millerite (NiS) (R3m) by LAK -> V/N 15.3 Å³ per atom [experiment: volume = 14.02 Å³/atom (diffraction)]
galena (PbS) (Fm-3m, #225) by PET-OMat (a learned potential that was trained on PBE), at its own relaxed structure and not DFT's -> V/N 27.0 Å³ per atom [experiment: volume = 25.91 Å³/atom (150 K, diffraction)]
spinel ZnGa2O4 by DFT (PBEsol) -> V/N 10.4 Å³ per atom
beta-CdTeO3 by LAK -> V/N 15.8 Å³ per atom [experiment: volume = 14.95 Å³/atom (293 K, diffraction)]
Bi4Si3O12 (I-43d) by rev-vdW-DF2 -> V/N 14.5 Å³ per atom [experiment: volume = 14.32 Å³/atom (diffraction)]
CsCl-type ZrCo by B3LYP -> V/N 17.3 Å³ per atom [experiment: volume = 16.09 Å³/atom (diffraction)]
ferberite (FeWO4) (P2/c) by PBE0 -> V/N 11.3 Å³ per atom [experiment: volume = 11.13 Å³/atom (diffraction)]
BIBO (BiB3O6) by optB88-vdW -> V/N 11.3 Å³ per atom [experiment: volume = 11.13 Å³/atom (diffraction)]
rock-salt MgS (Fm-3m, #225) by PBEsol, at 300 K with vibrations, on the crystal relaxed again in that -> V/N 17.7 Å³ per atom [experiment: volume = 17.61 Å³/atom (diffraction)]
bismuthinite (Bi2S3) (Pnma, #62) by PET-MAD (a learned potential that was trained on r2SCAN), at its own relaxed structure and not DFT's -> V/N 26.1 Å³ per atom [experiment: volume = 25.11 Å³/atom (diffraction)]
CaMg2Bi2 (P-3m1, #164) by rVV10 -> V/N 30.8 Å³ per atom [experiment: volume = 29.57 Å³/atom (173 K, diffraction)]
Ag6Mo10O33 (P-1, #2) by DFT (PBEsol) (remark: it relaxed far from the starting structure) -> V/N 13.7 Å³ per atom [experiment: volume = 13.71 Å³/atom (diffraction)]
CsSmCdSe3 (Cmcm) by SCAN -> V/N 32.5 Å³ per atom [experiment: volume = 31.66 Å³/atom (153 K, diffraction)]
Cs2Hg3I8 (Cm, #8) by PBE+D3 -> V/N 44.7 Å³ per atom [experiment: volume = 45.23 Å³/atom (294 K, diffraction)]
B11 TiAg (P4/nmm) by r2SCAN+D3 -> V/N 16.7 Å³ per atom [experiment: TiAg (P4/mmm): volume = 17.17 Å³/atom (diffraction)]
rock-salt CeN by r2SCAN0 -> V/N 17.6 Å³ per atom [experiment: volume = 15.73 Å³/atom (diffraction)]
GdAl2 (Fd-3m) by B3LYP -> V/N 21.1 Å³ per atom
zero-dimensional perovskite Cs4PbBr6 (R-3c, #167) by r2SCAN+rVV10 -> V/N 41.8 Å³ per atom [experiment: volume = 42.84 Å³/atom (diffraction)]
MgCr2O4 (Cmcm) by PBE0 -> V/N 9.3 Å³ per atom [experiment: MgCr2O4 (Fd-3m): volume = 10.33 Å³/atom (diffraction)]
half-Heusler MnNiSb by BEEF-vdW -> V/N 17.7 Å³ per atom [experiment: volume = 17.16 Å³/atom (diffraction)]
C14 HfAl2 (P63/mmc) by r2SCAN meta-GGA -> V/N 17.1 Å³ per atom
skutterudite CoAs3 (Im-3) by revPBE+D3 -> V/N 16.8 Å³ per atom [experiment: volume = 17.20 Å³/atom (diffraction)]
β-AgI by DFT (PBEsol) -> V/N 33.6 Å³ per atom [experiment: volume = 34.03 Å³/atom (diffraction)]
α-USi2 by optB86b-vdW -> V/N 17.9 Å³ per atom [experiment: volume = 18.14 Å³/atom (diffraction)]
Fe2Ge3 (P-4c2, #116) by BLYP -> V/N 14.8 Å³ per atom
ScCl3 (R-3) by BLYP (remark: it relaxed far from the starting structure) -> V/N 50.5 Å³ per atom [experiment: volume = 26.11 Å³/atom (293 K, diffraction)]
Co3O4 (Fd-3m) by rev-vdW-DF2 -> V/N 9.3 Å³ per atom [experiment: volume = 9.37 Å³/atom (diffraction)]
CaSiN2 (Pbca) by OFR2 -> V/N 12.0 Å³ per atom [experiment: volume = 12.11 Å³/atom (150 K, diffraction)]
CaAlSiN3 (Cc, #9) by optB88-vdW -> V/N 11.8 Å³ per atom
orthorhombic PdSe2 by r2SCAN+rVV10 -> V/N 21.9 Å³ per atom [experiment: volume = 21.20 Å³/atom (diffraction)]
NaInO2 (R-3m, #166) by SCAN -> V/N 12.2 Å³ per atom
monoclinic GeP by B3LYP (remark: it relaxed far from the starting structure) -> V/N 37.1 Å³ per atom [experiment: volume = 20.75 Å³/atom (90 K, diffraction)]